First-principles data

Formula; Space group; System; Method; Remark; Result; observed
Ag₂AuCu₅; Amm2; -; r²SCAN; -; "unit-cell edge length a 3.796 Å; length of lattice vector b 7.488 Å; c 7.739 Å; ρ 11.03 g/cc; mean nearest-neighbor separation 2.639 Å; d_min(Cu–first shell) 2.615 Å"; -
Nb₃Ru; Pm3̄n; ε_[111] = -1%, uniaxial; SG4; -; density of states N(E) averaged over approximately EF ± 0.2 eV 0.716 states/eV per atom; -
ordered TiSe₁.₅Te₀.₅; R3m; -; LDA; -; density of states N(E) averaged over approximately EF ± 0.2 eV 0.695 states/eV per atom; -
In₆P₃AsSb₂; P3m1; -; r²SCAN; -; formation enthalpy -0.3 eV/atom; -
La2Sn2Ge; Cmcm; -; MACE-MPA-0 (machine-learned potential); -; mean atomic volume 29 Å³ per atom; -
BaMg2Si2O7; C2/c; -1% uniaxial strain along [100]; rigid-ion Morse (force field); -; mean atomic volume 13 Å³ per atom; unstrained BaMg2Si2O7 (C2/c): volume = 13.19 Å³/atom (diffraction)
In3Ga5Sb5As3; Pmm2; +1.5% biaxial strain in the (100) plane, other dimensions held; PET-MAD-S 1.6 (machine-learned potential); -; "E(ε) − E(0) 4.752 meV per atom; average in-plane stress (tensile positive) 1.723 GPa"; -
TaSi₅C₆; P4̄m2; -; PET-MAD-S 1.6 (machine-learned potential); without LO-TO splitting; maximum zone-center phonon frequency (no LO-TO splitting) 878 cm-1; -
GaB₄N₂P₃; R3m; -; SOGGA; doubtful: it includes the strain energy of another functional's geometry; formation enthalpy -0.2 eV/atom; -
La₄Pd₅In; P4/mmm; -; SevenNet-l3i5 (machine-learned potential); -; formation enthalpy -0.7 eV/atom; -
CaAu₂GeS₂Se₂; C2; -1.2% biaxial strain parallel to (100); PBE0; -; calculated band gap 2.6 eV; -
Nb₃TiGe₂Sn₂; P3m1; -; PET-OMAD-S (machine-learned potential); without LO-TO splitting; maximum zone-center phonon frequency (no LO-TO splitting) 303 cm-1; -
Zn4P6N12S; I-43m; -4.5% uniaxial strain along [111], other dimensions held; PET-OMAD-S+D3(BJ) (machine-learned potential); -; "E(ε) − E(0) 21.87 meV per atom; uniaxial normal stress (compression negative) -13.37 GPa"; -
TiNi₅Cu₂; I4/mmm; +0.8% biaxial strain parallel to (001); r²SCAN; -; "unit-cell edge length a 3.625 Å; c 13.63 Å; ρ 8.685 g/cc; mean nearest-neighbor separation 2.479 Å; d_min(Ti–first shell) 2.499 Å; maximum distance from Ti to its first-shell neighbors 2.563 Å"; -
Ca₅BiPO₂; Cm; -; r²SCAN; doubtful; electron effective mass 0.29 m_0; -
VPd2Au; P4/mmm; -; SevenNet-0 (machine-learned potential); -; "elastic constant C44 68.45 GPa; VRH Poisson's ratio 0.373; isotropic aggregate VP 4.420 km/s; speed of sound (shear waves, polycrystal) 1.988 km/s; elastic Debye temperature θD 268.4 K"; -
Ti3V3MoCo; Fmmm; -; r2SCAN+rVV10; -; "density of states N(E) averaged over approximately EF ± 0.4 eV 1.127 states/eV per atom; relative energy E_rel (reference: R3̄ ordering) 11.06 meV per atom"; -
Na₃Ag₃As₂; R3̄m; -; GGA-PBEsol; -; "G_VRH 13.52 GPa; VRH Young's modulus 35.94 GPa; elastic constant C11 65.74 GPa; elastic constant C12 21.41 GPa; elastic constant C13 20.31 GPa"; -
Sn2Pb2SeTe3; Cmmm; -; PET-OMAD-S (machine-learned potential); -; formation enthalpy -0.4 eV/atom; -
Cd₂ZnGe₂O₇; P4̄2₁m; -; r²SCAN; -; calculated band gap 1.7 eV; -
Ba₂Cu₂Cd₂S₅; C2/m; -; HSE06; -; "unit-cell edge length a 14.69 Å; length of lattice vector b 4.121 Å; c 9.283 Å; ρ 5.079 g/cc; mean nearest-neighbor separation 2.533 Å; lattice angle β of the conventional cell 113.7 deg"; -
La2Mg5Si3; P4mm; -; BEEF-vdW; -; density of states N(E) averaged over approximately EF ± 0.2 eV 0.432 states/eV per atom; -
BAl₂P₂As; P3m1; -; r2SCAN-L; -; direction-averaged hole mass mh (harmonic mean) 0.336 m_0; -
CoCuAl6; P-6m2; -; r²SCAN; doubtful; density of states N(E) averaged over approximately EF ± 0.2 eV 0.357 states/eV per atom; -